crystal	symmetry	system	experiment	functional	volume per atom [Å^3/atom]
CdHgZn2S4	P3m1	+1% biaxial strain in the (0001) plane	-	DFT (PBEsol)	22.4
trisodium vanadate	I-42m	-	-	r2SCAN meta-GGA	14.7
RbNb2O5	Cmmm	-1.5% biaxial strain in the (001) plane	-	r2SCAN meta-GGA	12.4
Mg3Al2N4	C2/c	-3% uniaxial strain along [001]	-	PBE+D3(BJ)	10.5
ScB3N4	C2/m	-	-	rev-vdW-DF2	8.7
MgZn2S3	P3m1	+2% biaxial strain in the (0001) plane	-	DFT-LDA	20.0
Ca2TiTaO6	P4/mmm	-	-	PBE+U	12.6
Ir2Pd2Si3Ge	Pm	-	-	DFT (PBE)	15.1
Mg2HfGeO6	R3	-	-	MACE-MPA-0 (machine-learned potential)	10.9
Ni4Bi3Sb	P-3m1	P-3m1 order with 25% unlike pairs	-	MACE-MPA-0 (machine-learned potential)	19.4
MgZn5Se6	R3	-	-	DFT (PBEsol)	23.1
ZrCd2	I4/mmm	-1.5% biaxial strain in the (001) plane	-	DFT (PBEsol)	20.2
InBN2	P3m1	at 6 GPa	-	DFT (PBE)	10.3
Ba2SrTi3O9	Cmmm	-	-	SevenNet-l3i5 (machine-learned potential)	12.8
SiGe	P6_3/mmc	-	-	AM05	17.8
In2GaAlP4	Cm	-	-	DFT (PBE)	23.5
WMoS4	R3m	-1.5% uniaxial strain along [1-100]	-	PBE+D3(BJ)	17.1
Lu4PtCd	F-43m	-	-	DFT (PBEsol)	23.8
Cu2PbSnTe4	I-4	+1.6% biaxial strain in the (100) plane	-	SevenNet-0 (machine-learned potential)	33.7
CdCuO2	P-4m2	-	-	PET-OMat-S (machine-learned potential)	12.4
NiSBr	Pmmn	-	-	vdW-DF	22.3
24R-SiC	R3m	+3% biaxial strain in the (0001) plane	unstrained SiC (24-layer polytype, R3m): volume = 10.37 Å³/atom (diffraction)	GFN1-xTB (tight binding)	11.8
Ba2LaLi3O7	Pmmm	-	-	PET-OMat-S (machine-learned potential)	14.3
B2 NiMn	Pm-3m	at 5 GPa	NiMn (Pm-3m) at ambient pressure: volume = 13.23 Å³/atom (diffraction)	DFT (PBEsol)	11.5